Computed values

(112̄0)-oriented Al₂NP surface (P3m1, #156), 7.0 Å slab | revPBE+D3(BJ) | E_vac − E_VBM: 5.3 eV
antimony(III) sulfide (R3̄m, #166), freestanding sheet, 1-layer slab | PBE+D3 | E_vac − E_VBM: 5.9 eV
(110)-oriented chalcopyrite magnesium silicon diphosphide surface, 16.2 Å slab | DFT (r2SCAN) | E_vac − E_VBM: 5.6 eV
(112̄0)-oriented ordered Sc₀.₅Ga₀.₅N surface (P3m1, #156), 10.1 Å slab | hybrid DFT (HSE06) | E_vac − E_VBM: 5.0 eV
Ga2TeSe (P3m1), sheet, 3 layers | DFT (r2SCAN) (remark: doubtful) | E_vac − E_VBM: 5.7 eV
ScInAlN3 (P3m1), (11-20) surface, 6.3 Å film | DFT (PBE) | E_vac − E_VBM: 4.5 eV
(100)-oriented rutile tin(IV) oxide surface, 4.8 Å slab | DFT (PBEsol) | E_vac − E_VBM: 8.1 eV; vs experimental value: SnO2 (rutile, P42/mnm): ionisation energy = 8.5 eV
(110)-oriented lithium metaborate surface (I4̄2d, #122), 7.4 Å slab | rSCAN | E_vac − E_VBM: 6.9 eV
SrH2, (111) film, about 10 Å thick, with Cl for the outermost H | WC | E_vac − E_VBM: 6.2 eV
(112̄0)-oriented GaAlO₃ surface (R3̄, #148), 4.9 Å slab | DFT (LDA) | E_vac − E_VBM: 7.1 eV
(100)-oriented ordered Sn₀.₅Si₀.₅O₂ surface (P2₁, #4), 9.3 Å slab | PBE+D3(BJ) | E_vac − E_VBM: 8.1 eV
InAlN2 (P3m1), (11-20) surface, 9.9 Å film | HSE06@PBE | E_vac − E_VBM: 6.1 eV